Calculated properties

compound & space group & functional & result & observed \\
\hline
SrO & Pm-3m & hybrid DFT (HSE06) & theoretical minimum vertical gap between the valence and conduction bands 4.38 eV & SrO (NaCl structure, Fm-3m): smallest direct gap = 5.79 eV (2 K, at X) \\
La6Bi8O21 & C2/m & hybrid DFT (HSE06) & theoretical minimum vertical gap between the valence and conduction bands 3.63 eV; crystal density 7.16 g/cm^3; ΔE vs. competing phases 35 meV/atom & - \\
CsScTe$_2$ & P6$_3$/mmc & hybrid DFT (HSE06) & theoretical minimum vertical gap between the valence and conduction bands 2.19 eV; theoretical band-gap energy (incl. SOC) 1.26 eV & - \\
NiPS$_3$ & C2/m & hybrid DFT (HSE06) & theoretical minimum vertical gap between the valence and conduction bands 3.01 eV & band gap = 1.6 eV \\